Bi24PdSb7S48 [P1], (010) face by r2SCAN+rVV10 => specific surface energy 0.32 J/m2
strontium perrhenate (SrRe2O8) [P-3m1] by r2SCAN => bulk modulus B0 16 GPa
KAgSe [P4/nmm] by r2SCAN+rVV10 => V/N 25.4 Å³/atom; vs experiment: volume = 25.84 Å³/atom (diffraction)
Ca2Ga2O5 [Ima2], (101) face by r2SCAN+rVV10 (remark: may be polar) => specific surface energy 1.74 J/m2